DFT results

## BiCaLi (space group #62), (010) facet, 11.7-Å-thick slab
DFT-HSE06 results
conduction band minimum below the vacuum level: 2.65 eV

## Ti<sub>2</sub>CAs (space group #166)
DFT-HSE06 results
calculated band-gap energy: 0.00 eV

## Ga<sub>3</sub>In<sub>2</sub>ScN<sub>6</sub> (space group #156)
DFT-PBEsol results
C13: 102.0 GPa
C33: 274.4 GPa
C44: 53.72 GPa
isotropic Poisson ratio (VRH): 0.315

## ScTi7As8 (space group Cm)
DFT-r2SCAN results
DOS near E<sub>F</sub> (about ±0.4 eV): 0.524 states/eV per atom
formation energy referenced to the P63/mmc phases of ScAs and TiAs: 12.54 meV/atom

## Al<sub>2</sub>Ga<sub>5</sub>Sb<sub>7</sub> (space group #160), neutral aluminum-on-antimony antisite defect (site 6 of 7), 42-atom host supercell
DFT-r2SCAN results
mean radial displacement of the defect's first coordination shell (positive outward): -0.126 angstrom
largest atomic shift in the host crystal: 0.156 angstrom

## Sn<sub>4</sub>AgPd<sub>2</sub> (space group #166), (10-11) facet, 11.2-Å-thick slab
HISS results
calculated band-gap energy: 0.00 eV

## V<sub>2</sub>MgO<sub>2</sub>F<sub>8</sub> (space group #12)
DFT (LDA) results
remark: doubtful: it includes the strain energy of another functional's geometry
heat of formation: -3.15 eV atom⁻¹

## Mn2NiO8, Tc substituting for Mn in a sheet, 1 in 6
DFT-r2SCAN results
substitution energy: -1.55 eV

## AlTi<sub>3</sub>B<sub>4</sub> (space group #47)
PBEsol+DMFT results
largest lasting magnetic moment of any d shell in the paramagnetic regime: 0.112 μ_B
max. d-shell μ<sub>inst</sub>: 1.589 μ_B

## Pd<sub>4</sub>Zr<sub>3</sub>HfGe<sub>4</sub> (space group #6)
PET-OMat-S+D3(BJ) (machine-learned potential) results
shear modulus (VRH average): 78.37 GPa
Hill Young's modulus E<sub>H</sub>: 202.1 GPa
highest Gamma-point phonon wavenumber of the calculated cell: 259.0 cm^-1
formation energy referenced to the Pnma phases of ZrPdGe and HfPdGe: -0.447 meV/atom
isotropic Poisson ratio (VRH): 0.289
longitudinal sound speed in the polycrystalline material: 5.229 km s⁻¹

## WZr<sub>2</sub>Ge<sub>2</sub> (space group #127)
DFT-PBEsol results
C33: 253.2 GPa
C44: 129.9 GPa
isotropic Poisson ratio (VRH): 0.253
longitudinal sound speed in the polycrystalline material: 5.638 km s⁻¹
polycrystalline transverse sound velocity: 3.244 km s⁻¹
elastic-constant Debye temperature T<sub>D</sub>: 414.1 K

## PbSe (space group #194)
r2SCAN+rVV10 results
mean atomic volume: 29.0 Å^3/atom
experiment: PbSe (Fm-3m): volume 28.45 Å³/atom (120 K, diffraction)

## NiLi<sub>2</sub>Co<sub>6</sub>Zr<sub>6</sub> (space group #71)
DFT-r2SCAN results
ρ: 7.024 g/cm3
avg. NN distance r<sub>NN</sub>: 2.432 angstrom
a: 5.208 angstrom
b-axis length: 7.342 angstrom
unit cell dimension c: 12.04 angstrom
mean bond length at the Li site for 4-fold coordination: 2.493 angstrom

## In3TeSeS (space group P3m1), neutral S vacancy (site 1 of 2), 36-atom cell
r2SCAN+D3(BJ) results
mean radial displacement of the defect's first coordination shell (positive outward): -0.291 angstrom
largest atomic shift in the host crystal: 0.294 angstrom

## Ag<sub>2</sub>TeS (space group #36), (110) facet, 4.1-Å-thick slab
DFT-PBEsol results
calculated direct gap E<sub>g</sub>,dir: 1.742 eV

## In2AlGa3P4As2 (space group C2)
DFT-HSE06 results
calculated band-gap energy: 1.70 eV